First-principles data

hexagonal Ni2Ge (P6_3/mmc, no. 194), at a pressure of 6 GPa by MACE-MPA-0 (machine-learned potential) -> volume 12 Å³ per atom
tetragonal FePtNi3 (I4mm, no. 107), (001) in-plane biaxial strain of -2% by EAM (force field) -> volume 12 Å³ per atom
monoclinic Rh2NiCu2Al5 (C2/m, no. 12) by SevenNet-0 (machine-learned potential) -> volume 14 Å³ per atom
tetragonal KLaSn2O6 (P4/mmm, no. 123), (110) in-plane biaxial strain of +2% by PBE -> volume 14 Å³ per atom
trigonal SiC (P3m1, no. 156) by PET-MAD-S 1.6 (machine-learned potential) -> volume 10 Å³ per atom [experimental value: SiC (R3m): volume 10.36 Å³/atom (diffraction)]
rhombohedral SnZnO2 (R3m, no. 160) by MACE-MPA-0 (machine-learned potential) -> volume 16 Å³ per atom
tetragonal TaCo2Al (P4/mmm, no. 123) by PBE -> volume 13 Å³ per atom
InCu7O4 (C2/m) by SevenNet-l3i5 (machine-learned potential) (remark: doubtful: it relaxed to a cell whose proportions differ from the given one's by over 8%) -> volume 14 Å³ per atom
MgO, (111) in-plane biaxial strain of -1.5% by PBEsol -> volume 9 Å³ per atom [experimental value: unstrained MgO (Fm-3m): volume 9.35 Å³/atom (300 K, diffraction)]
Bi4NO4I (C2/m) by MACE-MPA-0 (machine-learned potential) -> volume 20 Å³ per atom
monoclinic Sn2Ge2SSe3 (Pm, no. 6) by rev-vdW-DF2 -> volume 25 Å³ per atom
tetragonal Fe4CoPt3 (I4/mmm, no. 139) by PBE -> volume 13 Å³ per atom
tetragonal Ti2AlCu (P4/mmm, no. 123) by PET-OMat-S (machine-learned potential) -> volume 15 Å³ per atom
orthorhombic Sn2SiGeO8 (Pmmm, no. 47) by PBEsol -> volume 10 Å³ per atom
tetragonal YSc2InN4 (I-4m2, no. 119), -2% uniaxial deformation along [110] by LDA -> volume 12 Å³ per atom
Y2Se2Te (I-4m2), at 4 GPa by PBE -> volume 32 Å³ per atom
orthorhombic InAlPAs (Pmm2, no. 25), at a pressure of 2 GPa by PET-OMAD-S (machine-learned potential) -> volume 23 Å³ per atom
ZnIn2Se2Te2 (C2) by SevenNet-l3i5 (machine-learned potential) -> volume 32 Å³ per atom
monoclinic PbZn3Se2Te2 (Cm, no. 8) by SevenNet-l3i5+D3(BJ) (machine-learned potential) -> volume 28 Å³ per atom
hexagonal diamond Si (P63/mmc), +1.5% biaxial strain in the (0001) plane by LDA -> volume 20 Å³ per atom [experimental value: unstrained Si (Fd-3m): volume 20.02 Å³/atom (diffraction)]
tetragonal Ge2Zn2SeTe3 (P4/mmm, no. 123) by PET-OMat-S (machine-learned potential) -> volume 25 Å³ per atom
Sn5Si9 (R3m) by PET-OMAD-S (machine-learned potential) -> volume 25 Å³ per atom
cubic Mn6AlIn (Pm-3, no. 200) by PBE -> volume 12 Å³ per atom
tetragonal BaCo2As2 (I4/mmm, no. 139), at a pressure of 20 GPa by PBEsol -> volume 16 Å³ per atom